Computed values

Pb2HfTiO6 (Pmm2), -1.6% (001) biaxial strain by GGA-PBE (remark: doubtful) -> orientationally averaged effective hole mass (harmonic average) 0.546 m₀
T2-Mo5B2Si by GGA-PBEsol -> electronic DOS in a window of about ±0.4 eV centered on the Fermi energy 0.616 states/eV per atom
ZrAgSi2 (P4/nmm), shear strain of +5.4% between the [110] and [001] directions by GGA-PBE -> electronic DOS in a window of about ±0.2 eV centered on the Fermi energy 0.406 states/eV per atom, strain energy E_s 11.75 meV atom⁻¹, shear component of the stress tensor 3.984 GPa
TiMoSeTe3, atomically thin sheet by DFT-LDA -> electronic DOS in a window of about ±0.2 eV centered on the Fermi energy 0.627 states/eV per atom
InTe (P-6m2) by PBE0 -> theoretical electronic band gap 1.4 eV [experiment: InTe (I4/mcm): band gap = 0.22 eV (polycrystal, optical absorption)]
zinc-blende ZnS (F-43m) by HSE06@PBE -> theoretical electronic band gap 3.2 eV [experiment: band gap = 3.7 eV (sphalerite, 0 K)]
Al4PAsSb2 (Cm), at the lattice parameters of Ga4PAsSb2 by GGA-PBEsol -> theoretical direct gap E_g,dir 0.925 eV
KMn4O5F (P-4m2) by r2SCAN meta-GGA -> maximum spin magnetic moment on a single atom 3.980 μB
CeCdCuO4 (I4mm) by LDA+U -> electronic DOS in a window of about ±0.2 eV centered on the Fermi energy 0.151 states/eV per atom
HfSn2SiO8 (Cmm2) by DFT-LDA (remark: doubtful: it includes the strain energy of another functional's geometry) -> ΔH_f -2.7 eV per atom
TaMoSe4, sheet, +2.4% biaxial strain in its plane by MS2 -> theoretical electronic band gap 0.0 eV
MoReS3Se (P3m1), (0001)-plane biaxial strain: +1.5%, cell clamped out of plane by r2SCAN+SOC -> electronic DOS in a window of about ±0.2 eV centered on the Fermi energy 0.464 states/eV per atom